silver plumbite (space group C2/c, No. 15)
functional: CHGNet 0.3.0 (machine-learned potential)
cell volume per atom: 18.5 Å^3/atom
lab value: volume = 17.30 Å³/atom (diffraction)